Simulation summary

formula & symmetry & case & theory & V/N [Å³ per atom] & observed \\
\hline
LiGeP & P63mc & - & rev-vdW-DF2 & 19.0 & - \\
Lu(CN2)Cl & Cmmm & - & DFT-PBE & 19.7 & - \\
IrRhTi$_6$ & Pm$\bar{3}$ & - & DFT-PBE & 15.8 & - \\
Cd2CrVO6 & P21/c & - & DFT-r2SCAN & 10.5 & - \\
Pd$_3$Mg$_{14}$Ba$_2$ & R$\bar{3}$m & - & DFT-r2SCAN & 23.2 & - \\
CdAg & P2$_1$3 & ISPIN = 1 & DFT-r2SCAN & 19.3 & CdAg (Pm-3m): volume 18.46 Å³/atom (diffraction) \\
Mn5Ni6P6 & I4/mmm & - & r2SCAN+rVV10 & 12.3 & - \\
TiLiRbF$_6$ & P$\bar{1}$ & ISPIN = 1 & r2SCAN+U & 16.7 & - \\
NbNaSe$_2$ & P6$_3$/mmc & - & DFT-PBE & 20.8 & volume 20.10 Å³/atom (diffraction) \\
AgTaS3 & C2/m & - & DFT-r2SCAN & 19.9 & AgTaS3 (Cmc21): volume 18.39 Å³/atom (diffraction) \\
CsTiF4 & Pmma & - & r2SCAN+rVV10 & 16.9 & CsTiF4 (P4/nmm): volume 16.91 Å³/atom (diffraction) \\
Cu1 Li2 Ta1 Te4 & P222 & - & r2SCAN+rVV10 & 28.9 & - \\
Al$_3$NiZr$_2$ & R$\bar{3}$m & - & DFT-r2SCAN & 16.6 & - \\
MoBi$_2$O$_5$I$_2$ & Amm2 & - & r2SCAN+rVV10 & 22.2 & - \\
VNbCl$_4$ & P2/c & - & r2SCAN+U+rVV10 & 21.5 & - \\
zircon-type PaGeO$_4$ & - & - & DFT-r2SCAN & 14.0 & - \\